According to r2SCAN meta-GGA, the (010) surface of demicheleite-(I) (BiSI) (space group Pnma) (4.2 Å film) has an electron affinity of 4.03 eV. As measured, BiSI (Pnma) has an electron affinity of 4.3 eV (film, nanostructure, UPS ionisation energy minus optical gap). According to TPSS, Al1 Cd1 In1 O4(11-20) surface (space group R3m) (8.4 Å film) has an electron affinity of 4.52 eV. According to HSE03, B3 In1 P2 Sb2(11-20) surface (space group R3m) (9.3 Å film) has an electron affinity of 4.21 eV. At the DFT (PBEsol) level, β-gallium nitride(110) surface (11.1 Å film) shows an electron affinity of 4.24 eV. When GaN (wurtzite, P63mc) is measured, the electron affinity is 4.1 eV (298 K). At the WC level, the (001) facet of cesium strontium bromide (CsSrBr3) (space group Pnma) (12.1 Å film) shows an electron affinity of 1.96 eV. At the MS2 level, a (110) slab of indium arsenide (InAs) (about 9 Å thick) shows an electron affinity of 3.99 eV. According to DFT (PBE), a sheet of HfZrSe6 (space group Pm) (1 layer) (remark: doubtful) has an electron affinity of 5.14 eV. According to revPBE+D3(BJ), zincblende aluminum arsenide(110) surface (4.0 Å film) has an electron affinity of 3.71 eV. Experiment gives AlAs (F-43m) an electron affinity of 3.5 eV (approximate value). At the DFT (PBEsol) level, Pb2 S1 Se1(100) surface (space group P4/nmm) (6.4 Å film) shows an electron affinity of 3.99 eV. According to DFT (PBE), Br1 Cl2 I1 Sr2(11-20) surface (space group R3m) (4.8 Å film) has an electron affinity of 2.26 eV. According to DFT (PBE), Mg1 O2 Zn1(110) surface (space group P4/mmm) (6.4 Å film) has an electron affinity of 3.42 eV. According to r2SCAN meta-GGA, the (110) surface of CdHgTe2 (space group Pmc21) (8.0 Å film) has an electron affinity of 4.00 eV. According to r²SCAN+rVV10, a 2D form of S8 Sn1 Ti3 (space group P-3m1) (1 layer) has an electron affinity of 6.27 eV. At the HSE06@PBE level, the (10-10) surface of wurtzite BeO (space group P63mc) (4.7 Å film) shows an electron affinity of 1.19 eV. As measured, BeO (P63mc) has an electron affinity of 1.5 eV. At the DFT-LDA level, a (10-10) slab of gallium arsenide (GaAs) (about 10 Å thick, with N for the outermost As) shows an electron affinity of 5.00 eV. At the BLYP level, a 2D form of tin monoxide (SnO) shows an electron affinity of 2.46 eV. According to DFT (PBEsol), As1 Ga3 Sb2(110) surface (space group Cmc2_1) (4.1 Å film) has an electron affinity of 3.77 eV. At the DFT (PBE) level, the (111) facet of cubic diamond (carbon) (14.4 Å film, hydrogen-capped) shows an electron affinity of 0.81 eV. At the DFT-LDA level, Ge1 S1 Se1 Sn1(11-20) surface (space group R3m) (4.0 Å film) shows an electron affinity of 3.91 eV. At the WC level, hexagonal germanium dioxide(0001) surface (7.5 Å film) shows an electron affinity of 5.65 eV. At the DFT (PBEsol) level, the (110) surface of ZnCl2 (space group I-42d) (9.7 Å film) shows an electron affinity of 3.90 eV. At the DFT-LDA level, As1 Be1 Li1(001) surface (space group P4/nmm) (18.2 Å film) shows an electron affinity of 2.34 eV. According to HSE06@PBE, Cl4 I2 Li3 Na3(110) surface (space group P2/m) (6.9 Å film) has an electron affinity of 1.79 eV. According to r²SCAN+D3(BJ), a 2D form of arsenic trioxide (As2O3) (space group Fdd2) (2 layers) has an electron affinity of 2.03 eV.